Simulation summary

Calculations on smithsonite (zinc carbonate) (#167) with G0W0 with the Bethe-Salpeter equation (from r²SCAN) (remark: estimated for the indirect exciton, with the direct one at 6.12 eV) yield a calculated G0W0+BSE optical gap of 5.15 eV.
With G0W0 with the Bethe-Salpeter equation (from r²SCAN), we obtain for tetragonal Ba2O8Si2Zr (#100) a calculated G0W0+BSE optical gap of 6.11 eV, a lowest G₀W₀-BSE excitation energy at Q = 0 of 6.14 eV and a calculated exciton binding energy included in the optical gap of 0.98 eV.
Calculations on tetragonal LiRbS (#129) with G0W0 with the Bethe-Salpeter equation (from r²SCAN) yield a calculated G0W0+BSE optical gap of 4.42 eV, a lowest G₀W₀-BSE excitation energy at Q = 0 of 4.48 eV and a calculated exciton binding energy included in the optical gap of 0.38 eV.
Calculations on LiScO2 (I41/amd) with G0W0 with the Bethe-Salpeter equation (from r²SCAN) yield a calculated G0W0+BSE optical gap of 6.26 eV, a lowest G₀W₀-BSE excitation energy at Q = 0 of 6.26 eV and a calculated exciton binding energy included in the optical gap of 0.51 eV.
Calculations on orthorhombic potassium trichloride (#62) with G0W0 with the Bethe-Salpeter equation (from r²SCAN) yield a calculated G0W0+BSE optical gap of 3.02 eV, a lowest G₀W₀-BSE excitation energy at Q = 0 of 3.11 eV and a calculated exciton binding energy included in the optical gap of 2.43 eV.
With G0W0 with the Bethe-Salpeter equation (from r²SCAN), we obtain for tetragonal Cs2H4Mg (#139) (remark: estimated for the indirect exciton, with the direct one at 4.86 eV) a calculated G0W0+BSE optical gap of 4.61 eV.
Calculations on vaterite-type yttrium borate (#15) with G0W0 with the Bethe-Salpeter equation (from r²SCAN) yield a calculated G0W0+BSE optical gap of 7.35 eV, a lowest G₀W₀-BSE excitation energy at Q = 0 of 7.37 eV and a calculated exciton binding energy included in the optical gap of 0.95 eV.
Calculations on double perovskite cesium silver indium bromide (#225) with G0W0 with the Wannier-Mott model (from r²SCAN) (remark: with the Wannier-Mott model standing in for that equation) yield a calculated G0W0+BSE optical gap of 1.66 eV. When it is measured, the optical gap is 2.36 eV (powder, diffuse reflectance).
With G0W0 with the Bethe-Salpeter equation (from r²SCAN), we obtain for ilmenite-type MgGeO3 (R-3) (remark: estimated for the indirect exciton, with the direct one at 6.70 eV) a calculated G0W0+BSE optical gap of 6.57 eV. Experimentally, MgGeO3 (Pbca) has an optical gap of 5.68 eV (polycrystal, 295 K, diffuse reflectance).
With G0W0 with the Bethe-Salpeter equation (from r²SCAN), we obtain for LiGaS2 (I-42d) a calculated G0W0+BSE optical gap of 4.64 eV, a lowest G₀W₀-BSE excitation energy at Q = 0 of 4.64 eV and a calculated exciton binding energy included in the optical gap of 0.24 eV. Measurements on LiGaS2 (Pna21) find a band gap of 4.15 eV.
Calculations on orthorhombic potassium thioantimonate with G0W0 with the Bethe-Salpeter equation (from r²SCAN) yield a calculated G0W0+BSE optical gap of 3.36 eV, a lowest G₀W₀-BSE excitation energy at Q = 0 of 3.36 eV and a calculated exciton binding energy included in the optical gap of 0.98 eV.
Calculations on malayaite (CaO5SiSn) with G0W0 with the Bethe-Salpeter equation (from r²SCAN) (remark: estimated for the indirect exciton, with the direct one at 5.87 eV) yield a calculated G0W0+BSE optical gap of 5.77 eV.
Calculations on KVMoO6 (Pnma) with G0W0 with the Bethe-Salpeter equation (from r²SCAN) yield a calculated G0W0+BSE optical gap of 3.10 eV, a lowest G₀W₀-BSE excitation energy at Q = 0 of 3.12 eV and a calculated exciton binding energy included in the optical gap of 2.04 eV.
With G0W0 with the Bethe-Salpeter equation (from r²SCAN), we obtain for tetragonal Ag2NaTaTe4 (#111) (remark: estimated for the indirect exciton, with the direct one at 1.95 eV) a calculated G0W0+BSE optical gap of 1.75 eV.
With G0W0 with the Bethe-Salpeter equation (from r²SCAN), we obtain for PrBO3 (Pnma) (remark: 4f levels left out) a calculated G0W0+BSE optical gap of 6.80 eV, a lowest G₀W₀-BSE excitation energy at Q = 0 of 6.80 eV and a calculated exciton binding energy included in the optical gap of 0.75 eV.
Calculations on ilmenite-type ZnTiO3 (R-3) with G0W0 with the Bethe-Salpeter equation (from r²SCAN) yield a calculated G0W0+BSE optical gap of 4.52 eV, a lowest G₀W₀-BSE excitation energy at Q = 0 of 4.53 eV and a calculated exciton binding energy included in the optical gap of 0.52 eV. In experiments on ZnTiO3 (R-3), the band gap is 3.1 eV.